Crystal	Space group	System	Functional	Remark	Result	measured
Hf4Zr3N7	#166	+4.5% shear deformation between [0001] and [1-100]	rev-vdW-DF2	-	density of states within about 0.4 eV of the Fermi level 0.304 states/eV per atom	-
LaZn	Pm-3m	-	r2SCAN+rVV10	-	volume 26 Å³ per atom	volume = 26.37 Å³/atom (diffraction)
LuAg2GaO4	#1	-	MACE-MPA-0 (machine-learned potential)	-	volume 14 Å³ per atom	-
Sr2FeVO6	#123	under 8 GPa pressure	GGA-PBEsol	-	lattice constant a 3.765 Å; lattice constant c 7.473 Å; density 5.925 g/cm³; mean distance to the nearest neighbour 2.012 Å; shortest distance from V to its first shell of neighbours 1.833 Å; longest distance from V to its first shell of neighbours 1.883 Å	-
ordered Si0.5Sn0.5	#166	-	r²SCAN	-	density of states within about 0.2 eV of the Fermi level 0.186 states/eV per atom	-
GeC	-	2D sheet, ε = +1.6% along the shortest lattice translation, zero transverse strain	GGA-PBEsol	without LO-TO splitting	top optical phonon 840 cm⁻¹	-
Ti2Si2MoC5	#160	biaxial ε_∥ = -0.5%, (10-10) plane	PET-MAD-S 1.6 (machine-learned potential)	-	energy relative to the unstrained cell 0.638 meV/atom; mean in-plane stress, positive in tension -1.870 GPa	-
Pb2BiTaO6	Amm2	-1% biaxial strain in the (001) plane	MACE-MPA-0 (machine-learned potential)	-	energy relative to the unstrained cell 1.275 meV/atom; mean in-plane stress, positive in tension -1.163 GPa	-
SnSiS2Se2	-	sheet, +3% biaxial strain in its plane	HSE06@PBE	doubtful	ionization potential 6.8 eV	-
Hf4Co7Ge6	#229	-	SevenNet-0 (machine-learned potential)	-	volume 14 Å³ per atom	-
CaMg2Bi2	#164	-	PET-OMat-S (machine-learned potential)	-	volume 31 Å³ per atom	volume = 29.57 Å³/atom (173 K, diffraction)
Li2Co3NbO8	R-3m	-3% uniaxial strain along [1-100], other dimensions held	GGA-PBE	-	energy relative to the unstrained cell 7.262 meV/atom; uniaxial stress, positive in tension -7.451 GPa	-
Ga7As3Sb4	#8	-	r2SCAN+D4	-	theoretical band gap 0.2 eV	-
ordered TaAs0.5P0.5	#44	+1.5% [010] uniaxial strain	r²SCAN	doubtful: the average over energy may be far from the value at the Fermi level itself, and can even change the other way	density of states within about 0.2 eV of the Fermi level 0.125 states/eV per atom	-
h-BaTiO3	-	+2% [1-100] uniaxial strain, lateral dimensions fixed	GGA-PBE	doubtful	energy relative to the unstrained cell 4.075 meV/atom	-
ordered In0.25Ga0.75Te	#156	+2% [1-100] uniaxial strain	PBE+D3(BJ)	-	volume 31 Å³ per atom	-